crystal & space group & case & experiment & method & remark & result \\
\hline
Y4Pd3Pt & P4/mmm & - & - & DFT (PBEsol) & - & density of states within about 0.2 eV of the Fermi level 0.603 states/eV per atom \\
MgHfO3 (magnesium hafnate) & P4mm & - & - & MACE-MPA-0 (machine-learned potential) & doubtful: it relaxed to a cell whose proportions differ from the given one's by over 8% & lowest optical phonon at the zone centre (negative if imaginary) 117.9 cm⁻¹ \\
Ba5Sb2OSe & P4/mmm & - & - & MACE-MPA-0 (machine-learned potential) & - & bulk modulus 32 GPa \\
PtS & P42/m & - & PtS (P42/mmc): band gap = 0.64 eV (thermal gap) & HSE06 hybrid DFT & - & calculated band gap 1.24 eV \\
rock-salt zinc selenide & - & - & - & HSE06+D3(BJ) & - & density of states within about 0.2 eV of the Fermi level 0.152 states/eV per atom; mean Fermi velocity 3.894 10⁵ m/s \\
MnNi4 & I4/m & - & MnNi4 (alloy, Fm-3m): Young's modulus = 191 GPa (nanoindentation) & MACE-MPA-0 (machine-learned potential) & - & shear modulus (Hill average) 82.37 GPa; Young's modulus (Hill average) 212.9 GPa; elastic constant C11 257.5 GPa; elastic constant C12 107.2 GPa; elastic constant C13 143.1 GPa; elastic constant C33 239.7 GPa \\
V2S3Se & P3m1 & constrained to the Cr2S3Se lattice & - & LDA (VWN) & - & magnetic moment 0.00 μB per atom \\
HfWCSi & R3m & - & - & LAK & - & density of states within about 0.2 eV of the Fermi level 0.232 states/eV per atom; mean Fermi velocity 3.818 10⁵ m/s \\
BeHg3TeS3 & Amm2 & - & - & HSE06 hybrid DFT & - & calculated band gap 0.87 eV \\
MoSi3C4 & Fmm2 & ordered variant in Amm2 & - & vdW-DF2 & - & density of states within about 0.4 eV of the Fermi level 0.514 states/eV per atom \\
Al3GaN4 & Pm-3m & - & Al0.75Ga0.25N (alloy, wurtzite, P63mc): band gap = 5.25 eV (film, 300 K, deep-UV photoluminescence) & HSEsol & - & calculated band gap 3.23 eV \\
Fe4ZnGaN2 & P-6m2 & - & - & r2SCAN meta-GGA & - & formation energy 0.07 eV per atom \\
CdScPdNi & F-43m & - & - & DFT (PBEsol) & - & volume 15.9 Å³ per atom \\
BaPdSb2 & Cmcm & - & - & HISS & doubtful & density of states within about 0.2 eV of the Fermi level 0.280 states/eV per atom \\
CaSnCl6 & R-3 & - & - & HSE06 hybrid DFT & - & calculated band gap 4.30 eV \\
Hf5ZrSe8 & P1 & uniaxial [001] strain of -1% & - & r2SCAN meta-GGA & - & longest distance from Se to its first shell of neighbours 2.929 Å; mean transverse strain 0.342 % \\